Zr$_{11}$Te$_{8}$ (space group P2/m) by r²SCAN+rVV10 → volume 24.0 Å³ per atom
thallium-doped SnO with a dopant concentration of 10^20.1 cm⁻³, annealed at 275 °C after growth at 400 °C, an anion share of 1 and a hydrogen partial pressure of 10^−2.5 bar by VASP (PBEsol) (remark: hydrogen from H2 or its compound with the anion, whichever gives it the lower chemical potential) → log10 of the holes per cm³ 20.12, log10 of the compensating charge per cm³ 14.24, supersaturation 0.181 eV
LaSbTe (space group I4/mmm), face: (0 0 1) by r²SCAN+rVV10, with faces that a learned potential relaxed and DFT didn't → formation energy of a 5 nm particle, from slabs that a learned potential relaxed and DFT didn't -1.307 eV per atom
NbPt (space group Cmcm) by GGA-PBE → formation energy -0.56 eV per atom
Gd$_{2}$Pt$_{6}$Cu$_{2}$B (space group Amm2) by r²SCAN → density 14.93 g/cm³, energy above competing phases 19 meV/atom, cohesive energy 5.90 eV/atom, states at Fermi level 0.33 per eV per atom
Tl$_{2}$CuRhCl$_{6}$ (space group I4/m) by r²SCAN+rVV10 → volume 22.3 Å³ per atom
Si: silicon with 1 B and 1 Sn added, and 3 Si removed, in charge state −1, structure d5bc9a by our DFT code (PBEsol) → energy from the start -0.14 eV
KLuO$_{2}$ (space group R$\bar{3}$m) by r²SCAN → electronic permittivity by r2SCAN 3.43
half-Heusler TiNiSn (space group F-43m) by r²SCAN+rVV10 → volume 17.0 Å³ per atom [observed: volume = 17.47 Å³/atom (diffraction)]
MoS2: monolayer MoS2 with 2 C and 1 O added, and 2 S removed, structure 7b5c67 by our DFT code (PBEsol) → energy from the start 0.11 eV
ordered AgGaTe$_{1.2}$S$_{0.8}$ (space group C222) by r²SCAN+rVV10 → formation energy -0.39 eV per atom
K$_{2}$Te$_{2}$S (space group Cc) by r²SCAN → net magnetic moment 0.00 μB per atom
2:1 CN:As mixed monolayer on the carbon face of cubic (3C) SiC(111) by our DFT code (LDA) (remark: counted from the hydrogen-terminated face) → added surface stress -6.45 N/m
Sr$_{4}$PNI$_{2}$ (space group P2/m) by r²SCAN+rVV10 → net magnetic moment 0.00 μB per atom
In$_{2}$CrGeO$_{8}$ (space group Amm2) by GGA-PBE → computed band gap 1.36 eV
CaThSc$_{2}$Si$_{2}$ (space group P2$_{1}$/m) by r²SCAN → formation energy -0.59 eV per atom